Simulation summary

| Compound | Symmetry | System | Theory | Remark | Result | experiment |
|---|---|---|---|---|---|---|
| Zn2AuLa3 | P4/mmm, #123 | (110)-oriented surface, 5.3 Å film | HISS | - | density of states within about 0.2 eV of the Fermi energy 1.150 states/eV per atom | - |
| Cr8Mo | - | (101)-oriented slab, about 8 Å thick ({310} on the underlying cubic axes), with W for the outermost Cr | HSE | - | density of states within about 0.2 eV of the Fermi energy 0.627 states/eV per atom | - |
| AgRhLa2Mg4 | Amm2, #38 | calcium-for-lanthanum substitution (13-fold site), 1 in 8 | HSE | - | substitution energy E_sub 0.28 eV | - |
| Ge2Si | I41/amd, #141 | (101)-oriented surface, 11.6 Å film, hydrogen-capped | DFT-LDA | - | valence band maximum below the vacuum level 4.51 eV | - |
| Au5Ag6Cu | Immm | neutral Au vacancy (site 3 of 3), 36-atom cell | r²SCAN | - | density of states within about 0.4 eV of the Fermi energy 0.261 states/eV per atom | - |
| M'-TaLuO4 | - | hafnium-for-lutetium substitution, 1 in 4 | r²SCAN+rVV10 | doubtful: differences from other cells or methods may come from unequal k-meshes, smearings or other settings | largest single-site spin moment (m_max) 0.411 Bohr magnetons | - |
| Cd2Cu2Ba2S5 | C2/m, #12 | (100)-oriented surface, 13.2 Å film | HISS+SOC | - | calculated minimum direct band gap 2.660 eV | bulk Cd2Cu2Ba2S5 (C2/m): band gap = 2.21 eV (UV-vis diffuse reflectance) |
| Cr3C2 | R-3c, #167 | - | GGA-PBEsol | - | volume per atom 9.2 A^3/atom | Cr3C2 (Pnma): volume = 9.02 Å³/atom (diffraction) |
| AlCuMg14 | P-6m2, #187 | neutral magnesium vacancy (next to 2 Cu and 10 Mg), 48-atom cell, from the pure elements | GGA-PBEsol | doubtful | E_f 0.73 eV | - |
| ZnPd7As2Te2 | I4/mmm, #139 | neutral palladium vacancy (10-fold site), 24-atom cell, from the pure elements | GGA-PBEsol | - | E_f 1.64 eV | - |
| ZnAt2 | I-42d, #122 | neutral oxygen interstitial, 30-atom cell, Zn-rich | HSE | - | E_f 0.27 eV | - |
| Zn6NbTi5 | Immm, #71 | - | GGA-PBEsol | - | density of states within about 0.4 eV of the Fermi energy 0.897 states/eV per atom; degree of spin polarisation around EF -1.95 %; largest single-site spin moment (m_max) 0.192 Bohr magnetons | - |
| Hg2Cd4Se5Te | Cm, #8 | - | HSE | - | mass density 6.299 g/cm3; average nearest-neighbor distance 2.681 Å; a 16.27 Å; b-axis lattice constant 4.407 Å; unit-cell parameter c 10.48 Å; ∠(a, c) of the conventional cell 105.5 ° | - |
| ZnAuY2 | P4/mmm, #123 | neutral yttrium-on-zinc antisite, 32-atom cell | MS-PBEl | - | density of states within about 0.4 eV of the Fermi energy 0.809 states/eV per atom | - |
| CaO | P63/mmc, #194 | (10-11)-oriented surface, 8.3 Å film | HSE | - | specific surface energy 1.24 J m-2 | CaO (Fm-3m): mean surface energy = 1.3 J/m² |
| alpha-ZrNCl | Pmmn | sheet, 1 layer | HSE06+D3(BJ) | - | calculated band gap Eg 2.94 eV | bulk ZrNCl (R-3m): band gap = 2.5 eV |
| VOF | P41212, #92 | (001)-oriented surface, 4.6 Å film | HSE | - | valence band maximum below the vacuum level 5.01 eV | - |
| PtRbO6I | P312, #149 | (11-20)-oriented surface, 5.2 Å film | r²SCAN | - | specific surface energy 0.83 J m-2 | - |
| six-layer hexagonal RuBaO3 | - | rubidium-for-barium substitution (site 1 of 2), 1 in 6 | r²SCAN+rVV10 | - | substitution energy E_sub 3.40 eV | - |
| SnCdCu2S2Se2 | Fmm2, #42 | phosphorus-for-selenium substitution, 1 in 8 | BLYP | doubtful: it includes the strain energy of another functional's geometry | substitution energy E_sub 0.87 eV | - |
| MoCrAs2 | Pmc21, #26 | (010)-oriented surface, 6.2 Å film | GGA-PBEsol | - | specific surface energy 2.50 J m-2 | - |
| GaFe4WV2 | Pmmm, #47 | - | vdW-DF-cx | doubtful | density of states within about 0.4 eV of the Fermi energy 1.063 states/eV per atom; degree of spin polarisation around EF 36.35 %; largest single-site spin moment (m_max) 1.657 Bohr magnetons | - |
| Hf2Pd3In | P-3m1 | (10-10) surface, 12.0 Å film | SevenNet-0 (machine-learned potential) | - | specific surface energy 1.15 J m-2 | - |
| Pd5Au4Ag2 | P-1 | (100) surface, 9.5 Å film | GGA-PBEsol | - | WF 5.14 eV | - |
| Mn5Si3-type Ti5Si3 | - | lead-for-titanium substitution (8-fold site), 1 in 30 | optPBE-vdW | doubtful: it includes the strain energy of another functional's geometry | substitution energy E_sub 4.39 eV | - |
| HgMg3Se4 | Cm, #8 | - | r²SCAN | - | conduction-band effective mass 0.15 m0 | - |
| In2Rb2As2O | C2/m, #12 | - | mTASK | doubtful | hole effective mass (harmonic mean over directions) 0.724 m0 | - |
| RbCs2I3 | Immm, #71 | - | GGA-PBEsol | - | calculated band gap Eg 3.85 eV | - |
| Cu13Pd3 | Amm2, #38 | neutral palladium-on-copper antisite (site 3 of 7), 32-atom cell | GGA-PBEsol | - | density of states within about 0.4 eV of the Fermi energy 0.333 states/eV per atom | - |
| Ga5AlNP5 | Pm | neutral P-on-Ga antisite (site 4 of 5), 24-atom cell | RS-DDH | doubtful | calculated widest band gap in the vicinity of the Fermi level 0.422 eV | - |
| CaBaN4 | C2, #5 | - | vdW-DF-C09 | - | density of states within about 0.4 eV of the Fermi energy 0.469 states/eV per atom | - |
| Mg3CaSr2 | - | (110)-oriented slab, about 9 Å thick (on the ordered crystal's own axes) | HSE | - | density of states within about 0.2 eV of the Fermi energy 0.773 states/eV per atom | - |